First-principles data

Task: estimate the PET-MAD-S 1.6 (machine-learned potential) result for a neutral Mo-site vacancy (site 2 of 2) in MoN in P6_3/mmc, no. 194 (biaxially strained by -1% in the (0001) plane, supercell of 32 atoms, molybdenum-rich).
Answer: defect formation energy -0.15 eV

Q: What does r²SCAN give for a neutral Th antisite on the Pt site in ThPt2 in Fd-3m, no. 227 (in the platinum-rich limit, using a cell of 24 atoms)?
A: The defect formation energy is 5.83 eV.

Task: estimate the GGA-PBE result for a Nb substitutional on Ti in TiCoPt2Al2 in Amm2, no. 38 (1 in every 6 substituted) (remark: doubtful).
Answer: total spin magnetic moment of the cell 2.251 μ_B

Q: What does PET-OMat-S (machine-learned potential) give for ordered Ga0.2Al0.8As in Imm2, no. 44?
A: The Voigt–Reuss–Hill shear modulus is 39.80 GPa, the polycrystalline Young's modulus (Hill) is 99.22 GPa, the νH is 0.246, the Vickers hardness (empirical model) is 6.010 GPa, the longitudinal sound velocity vl (polycrystalline) is 5.517 km/s and the aggregate shear-wave velocity VS is 3.200 km/s.

Task: estimate the GGA-PBE result for ordered InP0.5Sb0.5 in P3m1, no. 156.
Answer: lattice parameter along the a axis 4.441 Å, cell parameter along the c axis 7.333 Å, mass density 5.069 g/cc, avg. NN distance rNN 2.661 Å and mean separation ⟨d⟩ between phosphorus and its 4 closest neighbors 2.651 Å

Q: What does r²SCAN give for Sn substituting for P in In4PAs2Sb in P3m1 (1 in 4)?
A: The substitution energy E_sub is 1.23 eV.

Q: What does PET-OMat-S+D3(BJ) (machine-learned potential) give for a neutral Se vacancy (next to 3 W) in MoWS3Se in P3m1 (36-atom cell, from the pure elements)?
A: The defect formation energy is 2.95 eV.

Q: What does GGA-PBEsol give for the (001) surface of Ru2GaBi in P21 (10.1 Å film)?
A: The specific surface energy is 1.01 J m-2.

Task: estimate the GFN1-xTB (tight binding) result for zincblende Si0.5Ge0.5 in F-43m, no. 216.
Answer: B0 76 GPa

Q: What does HSE give for neutral interstitial H in MnS in R-3m, no. 166 (supercell of 28 atoms)?
A: The calculated largest gap near EF is 2.018 eV, the calculated electronic gap between occupied and empty levels is 2.018 eV, the total spin magnetic moment of the cell is 1 μ_B and the maximum atom-resolved spin moment is 4.388 μ_B.

Q: What does PBE+D3(BJ) give for a neutral S-on-Se antisite (site 2 of 2) in Pt2SSe2Te in P3m1 (24-atom cell)?
A: The mean outward NN displacement Δr around the defect is -0.036 Å and the maximum host-atom displacement is 0.072 Å.

Q: What does r2SCAN+rVV10 give for MoSeTe in P6_3mc, no. 186 (remark: doubtful: it includes the strain energy of another functional's geometry)?
A: The formation energy per atom is -0.50 eV atom⁻¹.

Q: What does GGA-PBE give for a W substitutional on Nb in Ta2NbN3 in P-6, no. 174 (1 in every 6 substituted)?
A: The lattice parameter along the a axis is 5.229 Å, the cell parameter along the c axis is 2.920 Å, the average distance from the dopant site to its 6 nearest neighbors is 2.157 Å and the lattice volume change on a per-atom basis is -0.304 %.

Task: estimate the GGA-PBEsol result for the (100) surface of Ga2Al3PAs4 in I-4m2 (4.0 Å film).
Answer: VBM depth below vacuum 5.49 eV

Q: What does r²SCAN give for the (110) surface of PdAsSe in P213 (12.9 Å film)?
A: The calculated energy band gap is 0.00 eV.

Q: What does GGA-PBEsol give for SnGeSi10 in Cm, no. 8 (remark: doubtful: it includes the strain energy of another functional's geometry)?
A: The ΔH_mix relative to GeSi5 (Imm2) and SnSi5 (Imm2) is 5.019 meV atom⁻¹.

Task: estimate the r²SCAN result for a neutral Ge antisite on the Si site (next to 5 Ge, 2 Mo and 3 W) in WMoGe2Si2 in Cm, no. 8 (supercell of 36 atoms).
Answer: near-Fermi-level density of states (DOS, window half-width ≈ 0.4 eV) 0.157 states/eV per atom

Q: What does DFT-LDA give for ordered W0.5Mo0.5Si2 in Imma, no. 74 (remark: doubtful: it includes the strain energy of another functional's geometry)?
A: The formation energy per atom is -0.51 eV atom⁻¹.

When SnO2 (P42/mnm) is measured, the formation enthalpy is -138.8 kcal/mol, or -2.006 eV/atom (rutile).
Task: estimate the DFT-LDA result for rutile SnO2 in P4_2/mnm, no. 136 (remark: doubtful: it includes the strain energy of another functional's geometry).
Answer: formation energy per atom -2.10 eV atom⁻¹

Task: estimate the r²SCAN result for a neutral Si vacancy in pyrite-type SiAs2 in Pa-3 (24-atom cell, As-rich) (remark: doubtful: it includes the strain energy of another functional's geometry).
Answer: defect formation energy 2.08 eV

Q: What does SevenNet-l3i5 (machine-learned potential) give for a H substitutional on O (site 1 of 3) in Ta2O5 in Cmmm, no. 65 (1 in every 20 substituted)?
A: The substitution energy E_sub is 4.36 eV.

Q: What does HSE06@PBE give for the (110) surface of chalcopyrite LiInTe2 in I-42d (11.5 Å film)?
A: The E_vac − E_CBM is 3.73 eV.

Task: estimate the HSE06@PBE result for an ordered Mg0.5Zn0.5Se(11-20) slab in R3m, no. 160 (d_slab = 12.4 Å).
Answer: calculated energy band gap 2.94 eV

Q: What does LAK give for In3P2As in P-3m1, no. 164 (remark: doubtful: it includes the strain energy of another functional's geometry)?
A: The formation energy per atom is -0.06 eV atom⁻¹.

Q: What does GGA-PBEsol give for a HfMoSi(001) slab in Pnma, no. 62 (d_slab = 12.2 Å)?
A: The avg. NN distance rNN is 2.561 Å, the distance between the top and bottom atomic planes of the slab is 10.55 Å and the min. internuclear distance is 2.470 Å.

Measurements on InSe (R3m) find a hole mass of 0.73 m_e (3-layer polytype, in the basal plane, photoluminescence of acceptor levels).
Q: What does GLLB-SC give for InSe in R3m, no. 160?
A: The harmonic average of the effective mass of holes over crystal directions is 0.180 m_0.

Task: estimate the HSE06@PBE result for the (010) surface of Ga2Al3P2As3 in Cm (5.9 Å film).
Answer: E_vac − E_CBM 4.80 eV

Task: estimate the PET-OMAD-S (machine-learned potential) result for PdPt3 in Pm-3m, no. 221.
Answer: B0 254 GPa

Q: What does rev-vdW-DF2 give for a Hf substitutional on Y in rocksalt YN in Fm-3m, no. 225 (1 in every 16 substituted)?
A: The calculated electronic gap between occupied and empty levels is 0.000 eV.

Q: What does MACE-MPA-0+D3(BJ) (machine-learned potential) give for a neutral O interstitial in BaS2 in C2/c (24-atom cell, S-rich)?
A: The defect formation energy is -1.50 eV.

Task: estimate the PET-OMat-S (machine-learned potential) result for a neutral Hf-site vacancy (4-fold site) in Hf2SnSiO8 in I-4m2, no. 119 (48 atoms per supercell, pure elements as reference).
Answer: defect formation energy 16.43 eV

Q: What does GGA-PBEsol give for a free-standing 2D crystal of MoSe2?
A: The VBM depth below vacuum is 5.36 eV.